Computed values

| Compound | Symmetry | Case | Method | Remark | Highest-frequency Γ mode without LO–TO splitting [cm-1] | measured |
|---|---|---|---|---|---|---|
| YI3 | - | 2D form, in the SbI3 lattice | PET-MAD-S 1.6 (machine-learned potential) | without LO-TO splitting | 201 | - |
| β-Sn3N4 | - | - | MACE-MPA-0 (machine-learned potential) | without LO-TO splitting | 704 | - |
| Ru2PtNi2Si10 | R3m | - | PET-OMat-S (machine-learned potential) | without LO-TO splitting | 362 | - |
| Cd2HgS2Se | P3m1 | - | Stillinger-Weber (force field) | without LO-TO splitting | 359 | - |
| CaLaAlO4 | I4mm | - | r2SCAN | without LO-TO splitting | 729 | - |
| RuAg3 | Cmmm | - | PET-OMat-S (machine-learned potential) | without LO-TO splitting | 183 | - |
| Mg6SeTe5 | Cmmm | under biaxial strain of +1.6% in the (001) plane | r2SCAN | without LO-TO splitting | 202 | - |
| ordered Sn0.5Si0.5O2 | I4_1md | - | rigid-ion Morse (force field) | without LO-TO splitting | 994 | - |
| alpha-Li2O | - | (111) biaxial strain, ε_∥ = +1.6%, ε_⊥ = 0 | PBEsol | without LO-TO splitting | 523 | unstrained Li2O (antifluorite, Fm-3m): highest zone-centre phonon 520 cm⁻¹ (powder, Raman spectroscopy) |
| cubic TiC | - | P = 9 GPa | revTPSS | without LO-TO splitting | 587 | - |
| ordered Cd0.5Hg0.5Te | P3m1 | - | PBEsol | without LO-TO splitting | 143 | - |
| trigonal Te | P3_121 | P = 1.5 GPa | CHGNet 0.3.0+D3(BJ) (machine-learned potential) | doubtful: it relaxed to a cell whose proportions differ from the given one's by over 8%; without LO-TO splitting | 108 | Te (P3221) at ambient pressure: highest zone-centre phonon 141 cm⁻¹ (Raman at room temperature) |
| TaWAl6 | P4/mmm | - | PET-MAD-S 1.6 (machine-learned potential) | without LO-TO splitting | 381 | - |
| NaIn | Pmmn | - | PBEsol | without LO-TO splitting | 192 | - |
| RhCo11 | Pmm2 | - | MACE-MPA-0 (machine-learned potential) | without LO-TO splitting | 279 | - |
| Al2SeS | P-6m2 | +2.4% biaxial strain in the (0001) plane | PBE+D3(BJ) | without LO-TO splitting | 468 | - |
| BeAu | Pm-3m | - | PBE | without LO-TO splitting | 254 | - |
| Hf5NbN6 | C2/m | - | MACE-MPA-0 (machine-learned potential) | without LO-TO splitting | 499 | - |
| ordered In0.4Ga0.6As | R3m | in the In2Ga3P5 lattice | PBEsol | without LO-TO splitting | 299 | unstrained In0.4Ga0.6As (alloy, F-43m): highest zone-centre phonon 260 cm⁻¹ (far-infrared reflectivity) |
| RbBF4 | P4/mbm | - | PBE | without LO-TO splitting | 1298 | - |
| Mg3SSe2 | I-4m2 | - | optB88-vdW | without LO-TO splitting | 360 | - |
| GaGeInO4 | R3m | - | SevenNet-0 (machine-learned potential) | without LO-TO splitting | 615 | - |
| hcp Ag | P63/mmc | +3% biaxial strain in the (0001) plane | EAM (force field) | without LO-TO splitting | 172 | - |
| YAl2N3 | P3m1 | - | LDA | without LO-TO splitting | 788 | - |